Q: What does PBEsol give for Ca2Rh3Zn (R-3m)?
A: The a-axis length is 5.384 angstrom, the c is 12.42 angstrom, the D_calc is 7.260 g/cc and the mean NN distance is 2.733 angstrom.

Task: estimate the r2SCAN result for Y4SnSbS2 (P2/m).
Answer: formation energy per atom -1.68 eV atom⁻¹

Task: estimate the r2SCAN result for MgPb3Se3Te (Pmm2).
Answer: photon energy at which the absorption coefficient reaches 10 μm⁻¹ 1.703 eV, reflectance (589 nm) 46.20 %, real part of the complex refractive index at 589 nm 4.945, absorption index k at 589 nm 1.192, real part of the complex refractive index at 193 nm 1.202 and absorption index k at 193 nm 1.588

Q: What does PBEsol give for scheelite-type potassium pertechnetate (I41/a) ((001) in-plane biaxial strain of +1.6%)?
A: The E_strained − E_unstrained is 0.593 meV/atom and the mean biaxial stress (tension positive) is 0.534 GPa.

Q: What does rVV10 give for C20H12N4S4 (C2/c) (remark: doubtful: the cell isn't fully relaxed)?
A: The minimum optical phonon frequency ω_min at the Γ point (imaginary modes negative) is 23.28 cm^-1.

Task: estimate the DD-r2SCANH result for YLuAl2O6 (P-3m1) (uniaxial [1-100] strain of +1%).
Answer: theoretical minimum direct band gap 6.881 eV

Task: estimate the PBEsol result for Pd3Au3In2 (Pmmm).
Answer: atomic volume 16.6 Å³/atom

Q: What does PBEsol give for Y4Ag3Zn (P4/mmm)?
A: The atomic volume is 22.6 Å³/atom.

Task: estimate the PBEsol result for iron monosilicide (Pm-3m) ((111) in-plane biaxial strain of +0.5%).
Answer: E_strained − E_unstrained 0.604 meV/atom and mean biaxial stress (tension positive) 1.945 GPa

Q: What does PET-OMat-S (machine-learned potential) give for SrPd2CdAl (I-4m2) (remark: without LO-TO splitting)?
A: The maximum zone-center phonon frequency (no LO-TO splitting) is 197 cm^-1.

Q: What does RPA@r2SCAN give for AlSbSiS (P3m1)?
A: The formation energy per atom is -0.49 eV atom⁻¹.

Q: What does HSE06@PBE give for ordered Mg0.5Zn0.5Se (P3m1) (uniaxial [0001] strain of +4.5%)?
A: The theoretical band gap E_g is 2.43 eV.

Task: estimate the PET-OMAD-S (machine-learned potential) result for B5P2As2Sb (R3m).
Answer: polycrystalline shear modulus in the Voigt-Reuss-Hill approximation 101.5 GPa, isotropic Young's modulus in the Voigt–Reuss–Hill (VRH) scheme 243.6 GPa, elastic stiffness constant C11 281.7 GPa, elastic stiffness constant C12 67.51 GPa, elastic stiffness constant C13 53.72 GPa and elastic stiffness constant C33 306.5 GPa

Task: estimate the PET-OMAD-S (machine-learned potential) result for copper indium telluride (Pmn21) ((001) in-plane biaxial strain of -3%).
Answer: atomic volume 29.1 Å³/atom
In the lab, unstrained CuInTe2 (I-42d) shows a volume of 29.33 Å³/atom (diffraction).

Q: What does r2SCAN give for GdPdGa (P-62m)?
A: The magnetization M is 2.46 μ_B/atom.

Task: estimate the PBEsol result for V2PdSi2 (P4/mbm).
Answer: formation energy per atom -0.51 eV atom⁻¹

Q: What does AM05 give for Y5Ge2O12 (C2/m)?
A: The average DOS within approximately ±0.4 eV of the Fermi level is 0.630 states/eV per atom.

Task: estimate the TPSS result for Ge2SnSiO8 (Pmmm) (remark: doubtful: it includes the strain energy of another functional's geometry).
Answer: formation energy per atom -1.89 eV atom⁻¹

Q: What does GLLB-SC give for NaScS2 (R-3m) (-3% uniaxial strain along [11-20])?
A: The theoretical minimum direct band gap is 3.896 eV.

Task: estimate the MACE-MPA-0 (machine-learned potential) result for Au2CdGeS3Te (Cm) (remark: without LO-TO splitting).
Answer: maximum zone-center phonon frequency (no LO-TO splitting) 316 cm^-1

Q: What does r2SCAN+D3(BJ)-ATM give for C5H4N2Se2 (P21/m)?
A: The formation energy per atom is 0.09 eV atom⁻¹.

Task: estimate the HSE06+D3 result for C22H24S2 (P-1).
Answer: maximum first-shell bond length around sulfur 1.734 angstrom

Q: What does MACE-MPA-0 (machine-learned potential) give for AgCu2I4 (P-42m) ((110) in-plane biaxial strain of +2%)?
A: The E_strained − E_unstrained is 2.729 meV/atom and the mean biaxial stress (tension positive) is 0.629 GPa.

Q: What does HSE06+D3(BJ) give for CuOF (C2/m) (remark: doubtful: it includes the strain energy of another functional's geometry)?
A: The formation energy per atom is -0.67 eV atom⁻¹.

Q: What does WC give for K2TiN2 (P-3m1)?
A: The average DOS within approximately ±0.2 eV of the Fermi level is 0.450 states/eV per atom.

Task: estimate the HSE06 result for silicon diselenide (P6322).
Answer: atomic volume 33.8 Å³/atom
Experimentally, SiSe2 (Ibam) has a volume of 28.28 Å³/atom (diffraction).

Task: estimate the LDA result for Cs2ZnSi (Cmcm) (-2% biaxial strain in the (001) plane).
Answer: directionally averaged hole effective mass (harmonic mean) 0.573 mₑ

Task: estimate the HSE06 result for rubidium hexafluorouranate(IV) (P-62m).
Answer: formation energy per atom -3.63 eV atom⁻¹

Task: estimate the PBEsol result for Rb3NbCO8 (Cm).
Answer: formation energy per atom -1.80 eV atom⁻¹

Q: What does HSE06 give for Fe13Ge3 (Pm-3m) (-1.5% uniaxial strain along [111]) (remark: doubtful)?
A: The E_strained − E_unstrained is 2.405 meV/atom and the uniaxial normal stress (compression negative) is -3.867 GPa.

Task: estimate the r2SCAN result for LaAuGa6 (P4/mmm) ((001) in-plane biaxial strain of -3%).
Answer: atomic volume 19.1 Å³/atom

Task: estimate the PBEsol result for Ag2Zn3Ga3 (R32).
Answer: average DOS within approximately ±0.2 eV of the Fermi level 0.180 states/eV per atom